Calculated properties

We ran rev-vdW-DF2 on Ag3 Zn1 (Pm-3m, No. 221) and found that its density of states within about 0.2 eV of the Fermi level is 0.270 states/eV per atom and its mean Fermi velocity is 12.54 10⁵ m/s. When NbWC (P4/nmm) is calculated with MACE-MPA-0 (machine-learned potential), the bulk modulus is 304 GPa. When Ge7 Si1 (Amm2, No. 38) is calculated with DFT-PBE, the lattice constant a is 4.049 Å, the lattice constant b is 8.088 Å, the lattice constant c is 11.41 Å, the density is 4.770 g/cm³, the mean distance to the nearest neighbour is 2.459 Å and the shortest distance from Ge to its first shell of neighbours is 2.440 Å. When Ga2NP (P3m1) (+2.4% uniaxial strain along [0001], other dimensions held) is calculated with r²SCAN+SOC, the density of states within about 0.2 eV of the Fermi level is 0.072 states/eV per atom. When rock-salt CaO is calculated with PET-OMat-S (machine-learned potential) (remark: without LO-TO splitting), the highest zone-center phonon frequency is 255 cm⁻¹. As measured, it has a highest zone-centre phonon of 311 cm⁻¹. We ran MS2 on IrSi (P213) (remark: doubtful: it includes the strain energy of another functional's geometry) and found that its formation energy is -0.44 eV per atom. Experiment gives IrSi (Pnma) a formation enthalpy of -133.89 kJ/mol. We ran PET-OMAD-S (machine-learned potential) on rock-salt AgBr (Fm-3m) (started as rocksalt) and found that its longitudinal speed of sound in a polycrystal is 3.045 km/s, its transverse speed of sound in a polycrystal is 1.172 km/s and its elastic Debye temperature is 139.4 K. Measurements on it find a longitudinal speed of sound of 2.9 km/s and a Debye temperature of 140 K (calorimetric, fit at T near theta/2). When Ge1 Mn12 Tm4 (Im-3m, No. 229) is calculated with DFT-PBE, the lattice constant a is 8.231 Å. When Hg1 S2 Zn1 (R3m, No. 160) is calculated with hybrid DFT (HSE06), the calculated band gap is 1.48 eV. We ran hybrid DFT (HSE06) on Pd1 Sn1 Th1 (F-43m, No. 216) (on the lattice of ThNiSn) and found that its calculated smallest direct gap is 0.661 eV. When O1 Sb2 Sr4 (I4/mmm, No. 139) (on the lattice of Ba4Sb2O) is calculated with MACE-MPA-0+D3(BJ) (machine-learned potential), the lowest optical phonon at the zone centre (negative if imaginary) is -34.76 cm⁻¹. We ran DFT-PBEsol on Lu1 Nb1 O4 (P2_1, No. 4) and found that its mean electron effective mass is 1.76 electron masses. When Li1 Na1 S2 (P6_3/mmc, No. 194) is calculated with PET-OMat-S (machine-learned potential), the elastic constant C11 is 22.56 GPa, the elastic constant C12 is 60.69 GPa, the elastic constant C13 is 3.50 GPa, the elastic constant C33 is 70.43 GPa and the elastic constant C44 is 2.44 GPa. We ran DFT (LDA) on Zr6C5 (C2/m) and found that its density of states within about 0.4 eV of the Fermi level is 0.300 states/eV per atom. We ran DFT (LDA) on Co1 Hf1 Pd1 Si2 (Cmme, No. 67) and found that its density of states within about 0.2 eV of the Fermi level is 0.601 states/eV per atom. When Fe1 Nb1 Se2 Te2 (P-6m2, No. 187) is calculated with rVV10, the formation energy is -0.22 eV per atom. When fcc Cu is calculated with optB86b-vdW, the elastic constant C44 is 83.25 GPa. In experiments on it, the C44 is 75.3 GPa. We ran DFT-PBE on In3 N7 Sc4 (R3m, No. 160) and found that its hole mass (harmonic mean over directions) is 0.430 m_e. We ran optB88-vdW on Hf2ZrO6 (P-3m1) and found that its hole mass (harmonic mean over directions) is 0.731 m_e. When Co12 Nb1 Ta2 W1 (I4/mmm, No. 139) (+1.6% biaxial strain in the (001) plane, other dimensions held) is calculated with DFT-PBEsol, the density of states within about 0.4 eV of the Fermi level is 1.025 states/eV per atom, the energy relative to the unstrained cell is 10.92 meV/atom and the mean in-plane stress, positive in tension is 9.344 GPa. We ran HSE06+D3(BJ)-ATM+SOC on Mg1 Se2 Zn1 (R3m, No. 160) and found that its calculated band gap is 2.63 eV. When CaInAs (P63/mmc) is calculated with DFT-PBE, the formation energy is -0.45 eV per atom. We ran DFT (r2SCAN) on Mg1 O6 Si2 Zn1 (C2/c, No. 15) (+2.25% shear strain between [100] and [010]) and found that its energy relative to the unstrained cell is 1.153 meV/atom and its shear stress is 1.508 GPa. We ran SevenNet-0 (machine-learned potential) on Au1 F6 Li1 (R-3, No. 148) (+1.6% biaxial strain in the (0001) plane) (remark: without LO-TO splitting) and found that its highest zone-center phonon frequency is 572 cm⁻¹.